DFT results

PBEsol+DMFT gives cubic NiCu (Pm-3m) (on the lattice of PdCu) a calculated band gap of 0.0 eV.

HSEsol gives CrB-type YGe (+0.8% biaxial strain in the (001) plane) an atomic volume of 22 A^3/atom.

DFT-r2SCAN predicts that HfTaNb2C4 (Cmmm) has an enthalpy of formation of -0.8 eV per atom.

r²SCAN+rVV10 gives tetragonal Ca10CuAg (I4/mmm) (-1.2% biaxial strain in the (110) plane) an electronic density of states near the Fermi level (within about 0.4 eV) of 0.958 states/eV per atom, a ΔE vs. the undeformed cell of 1.442 meV per atom and an average in-plane stress (tensile positive) of -0.584 GPa.

DFT-HSE06 gives Fr2MoAgBr6 (Fm-3m) a largest local spin magnetic moment μ_spin of 2.452 μB.

PET-MAD-S 1.6 (machine-learned potential) predicts that rhombohedral AlB4N4P (R3m) (remark: without LO-TO splitting) has a highest optical phonon frequency at Γ of 1156 cm^-1.

PET-OMat-S (machine-learned potential) gives Ti4WC4 (I4/m) a C44 of 134.3 GPa, a Poisson's ratio (Voigt–Reuss–Hill average) of 0.229, a polycrystalline longitudinal sound velocity of 7.819 km s⁻¹, a transverse acoustic velocity vT in polycrystalline form of 4.634 km s⁻¹ and a θD from the mean sound velocity of 682.6 K.

r²SCAN+D3(BJ) predicts that FeS (P4/nmm) (-1% uniaxial strain along [100]) has an atomic volume of 16 A^3/atom. In experiments on unstrained FeS (P4/nmm), the volume is 17.03 Å³/atom (298 K, diffraction).

DFT-PBEsol predicts that HZnOF (Pnma) (+1.5% shear strain between [100] and [010]) has a calculated band gap of 2.6 eV. In the lab, unstrained HZnOF (Pna21) shows an optical gap of 3.6 eV (298 K, direct transition assumed, UV-Vis Tauc plot).

HISS predicts that In4GaPAs4 (Imm2) (-2.4% uniaxial strain along [010]) has a calculated min. direct gap of 1.029 eV, a ΔE vs. the undeformed cell of 4.862 meV per atom and an applied uniaxial stress (σ > 0 for tension) of -2.507 GPa.

DFT (LDA) gives tetragonal Hf2Ge (I4/mcm) (-1% uniaxial strain along [110]) an electronic density of states near the Fermi level (within about 0.2 eV) of 0.410 states/eV per atom, a ΔE vs. the undeformed cell of 1.357 meV per atom and an applied uniaxial stress (σ > 0 for tension) of -2.293 GPa.

HISS gives ScAg2Zn (Fm-3m) a compression modulus of 91 GPa.

DFT-HSE06 gives tetragonal CaPdAlSi2 (I-4m2) (+3.6% biaxial strain in the (100) plane, other dimensions held) an electronic density of states near the Fermi level (within about 0.2 eV) of 0.179 states/eV per atom, a ΔE vs. the undeformed cell of 33.75 meV per atom and an average in-plane stress (tensile positive) of 7.715 GPa.

DFT-r2SCAN predicts that hexagonal VIrCo (P63/mmc) (+0.75% biaxial strain in the (0001) plane) has an electronic density of states near the Fermi level (within about 0.2 eV) of 0.654 states/eV per atom, a ΔE vs. the undeformed cell of 2.748 meV per atom and an average in-plane stress (tensile positive) of 4.758 GPa.

DFT-PBEsol predicts that rhombohedral LiInSe2 (R-3m) (remark: without LO-TO splitting) has a highest optical phonon frequency at Γ of 270 cm^-1.

DFT-r2SCAN predicts that orthorhombic CaAuSi (Pmma) has an e-ph coupling constant of 0.317 and an electronic mean free path ℓ at room temperature of 11.31 nm.